First-principles data

cubic Ba2BiTaO6 in Fm-3m was studied in TPSS, where its CBM effective mass equals 0.70 m_e.
Within HSE06, Cu4CoHf in #216 (remark: doubtful) is found to have a formation energy of -0.12 eV/atom.
TaCsF6 in #148 was studied in HSE06 (remark: doubtful: it relaxed to a cell whose proportions differ from the given one's by over 8%), where its formation energy equals -3.41 eV/atom.
Within LDA, O in #136 (P = 4 GPa) is found to have a largest local spin magnetic moment μ_spin of 0.590 μB.
TiCa2O4 in #91 (+1% [001] uniaxial strain) was studied in PET-OMAD-S (machine-learned potential), where its V/N equals 13.3 A^3/atom.
In the lab, AlBaBO3F2 (P-62c) at ambient pressure shows an optical gap of 7.52 eV (UV absorption edge). Within RS-DDH, AlBaBO3F2 in #176 (P = 12 GPa) is found to have a calculated band gap of 10.66 eV.
CoV3N2 in #194 was studied in PBEsol, where its magnetization M equals 0.13 μB/atom.
Within PBEsol, PdRuSb in #216 is found to have a calculated band gap of 0.00 eV.
Within MACE-MPA-0+D3(BJ) (machine-learned potential), Sn2Zr2S5Se3 in #156 (P = 2 GPa) is found to have a V/N of 22.0 A^3/atom.
In2NiCu2Ag3 in #160 was studied in LDA, where its electronic DOS in a window of about ±0.2 eV centered on the Fermi energy equals 0.295 states/eV per atom.
Pb2ZrO2Se2 in I4/mmm (+1% uniaxial strain along [110]) was studied in HSE06, where its a-axis length equals 4.212 angstrom, its lattice parameter c equals 16.19 angstrom, its density ρ equals 8.044 g/cm^3, its mean distance to the closest neighbouring atom equals 2.557 angstrom, its shortest Pb–neighbor distance in the first coordination shell equals 3.021 angstrom and its distance from Pb to its farthest first-shell neighbor equals 3.158 angstrom.
Within PBEsol, Al2NaLiSe4 in #25 is found to have a V/N of 24.6 A^3/atom.
In3Al3Se2S4 in #1 was studied in evGW0@r2SCAN, where its calculated band gap equals 0.73 eV.
In the lab, TaC (Fm-3m) shows a bulk modulus of 344 GPa (room-temperature experiment of Brown et al. 1966). Within AM05, rock salt TaC in #225 is found to have a bulk modulus of 350 GPa.
Within PBEsol, RhCo in #62 is found to have an aggregate compressional wave velocity V_P of 5.898 km s⁻¹, a polycrystalline transverse sound velocity of 3.173 km s⁻¹ and a Debye characteristic temperature from elastic data of 459.2 K.
CsGeO6Br in #149 was studied in HSE06 (remark: doubtful), where its m_h* (harmonic average over directions) equals 5.841 m_e.
Within DD-RSH-CAM, SnZnY2O6 in #12 (P = 7.5 GPa) is found to have a calculated band gap of 5.91 eV.
When UAs (Fm-3m) is measured, the volume is 23.96 Å³/atom (diffraction). Within MACE-MPA-0 (machine-learned potential), B2 UAs is found to have a V/N of 21.3 A^3/atom.
AgRh6Co in #123 was studied in r2SCAN (remark: not the ground state), where its electronic DOS in a window of about ±0.4 eV centered on the Fermi energy equals 1.305 states/eV per atom, its spin polarisation near the Fermi level equals -4.42 % and its largest local spin magnetic moment μ_spin equals 2.260 μB.
Within MACE-MPA-0 (machine-learned potential), La3Ru2NiSn3 in P-62m is found to have a V/N of 22.4 A^3/atom.
Within MS-B86bl, Ta2BaSe2S4 in #8 is found to have a calculated band gap of 1.16 eV.
Within PET-OMat-S (machine-learned potential), NiCo2Cu in #119 is found to have a C44 of 121.3 GPa, a Voigt-Reuss-Hill Poisson ratio ν_VRH of 0.314, an aggregate compressional wave velocity V_P of 5.653 km s⁻¹, a polycrystalline transverse sound velocity of 2.944 km s⁻¹ and a Debye characteristic temperature from elastic data of 440.5 K.
Within EAM (force field), hexagonal close-packed Ru (biaxially strained by -1.6% in the (0001) plane) is found to have a lowest q = 0 optical phonon frequency ν_opt (minus sign if imaginary) of 145.8 1/cm.
Within HSE06, Ni2PtWGe2 in #99 is found to have a formation energy of -0.14 eV/atom.
Within v2-sregTM, CoHfGe in #62 (biaxially strained by +2.4% in the (001) plane) is found to have a calculated band gap of 0.00 eV.
Within BLYP, AgMnTe2 in R3m (remark: not the ground state; doubtful: it includes the strain energy of another functional's geometry) is found to have a formation energy of 0.00 eV/atom.
Within LDA, Y5Ti3N8 in I4/mmm (C2/m order with 58% unlike pairs) (remark: doubtful: it includes the strain energy of another functional's geometry) is found to have a total-energy difference E − E(ordered R-3m) of 78.52 meV atom⁻¹.
Measurements on unstrained ZnO (zincite, P63mc) find a density of 5.68 g/cm³ (from specific gravity). Within r2SCAN, ZnO in #156 (biaxially strained by +2.4% in the (0001) plane) is found to have an a-axis length of 3.315 angstrom, a lattice parameter c of 15.34 angstrom, a density ρ of 5.556 g/cm^3, a mean distance to the closest neighbouring atom of 1.993 angstrom, a shortest O–neighbor distance in the first coordination shell of 1.992 angstrom and a distance from O to its farthest first-shell neighbor of 2.001 angstrom.
Nb2V2TaSi10 in #139 (P = 7.5 GPa) was studied in PBEsol, where its V/N equals 13.2 A^3/atom.
ZnPt4Fe in #123 (biaxially strained by -4.5% in the (001) plane) was studied in PBEsol, where its magnetization M equals 0.56 μB/atom.
Within r2SCAN, CoFe3TaZr in #160 (remark: doubtful: it includes the strain energy of another functional's geometry) is found to have a formation energy of -0.06 eV/atom.
SbI2 in #12 was studied in mTASK, where its calculated direct gap E_g,dir equals 1.250 eV.